compound; symmetry; system; functional; calculated band gap [eV]; experimental value
trigonal LaLiCdAs₂; #156; +1.5% biaxial strain in the (0001) plane, other dimensions held; HSE; 1.38; -
trigonal ReW₂S₂Se₄; #156; -; optB88-vdW; 0.00; -
triclinic Pb₂STe; #2; -; r2SCAN0; 1.81; -
tetragonal LaOBr; #129; -; M05; 6.45; band gap 5.35 eV (powder, diffuse reflectance)
trigonal In₂Hf₃N₄; #164; -; HSEsol; 0.00; -
tetragonal TiCr₅Ga₂; #115; +3% uniaxial strain along [100]; HSE; 0.00; -
anti-CdCl2-type Cs2O; R-3m; -; GW (G0W0 from PBE); 1.66; band gap 2.0 eV
orthorhombic AgAlZr₂O₆; #25; -; vdW-DF-cx; 1.65; -
tetragonal SnH₈; #119; at 1 GPa; evGW0@r2SCAN; 8.89; -
tetragonal Ca₂Au₄GaGe₃; #115; at 4 GPa; HSE; 0.00; -
monoclinic Bi₃SbSe₃; #11; -; ωB97X; 4.26; -
SnPt2O6; C2/m; -; HSE06+D3; 3.28; -
rhombohedral NaLuTe₂; #166; -; r2SCAN0; 2.86; -
tetragonal CaCuAs; #109; -; SCAN; 0.00; -
monoclinic RuO₄; #15; -; evGW0@r2SCAN; 5.19; -
CoIn6; P4/mmm; -; HSE; 0.00; -
TaC2; P6/mmm; on the lattice of TaB2; LDA; 0.00; -
CdSnO3; R32; -; LDA; 0.42; CdSnO3 (Pnma): band gap 3.0 eV (powder)
orthorhombic Pb₅STe₂Se₂; #44; -; HSE; 0.76; -
orthorhombic SrCaTiO₄; #63; -; HSE; 3.47; -
monoclinic C₂H₄N₂Se₂; #14; -; TASK; 2.44; -
monoclinic Sn₃SSe₅; #8; -; r2SCANh; 1.44; Sn3SSe5 (alloy, P-3m1): optical gap 1.41 eV (300 K, piezoreflectance)
triclinic C₁₄H₁₂N₂S₄; #2; at 2 GPa; r2SCAN+D3(BJ); 0.85; -
CoNiP; P4/nmm; +3% biaxial strain in the (100) plane, other dimensions held; LDA; 0.00; -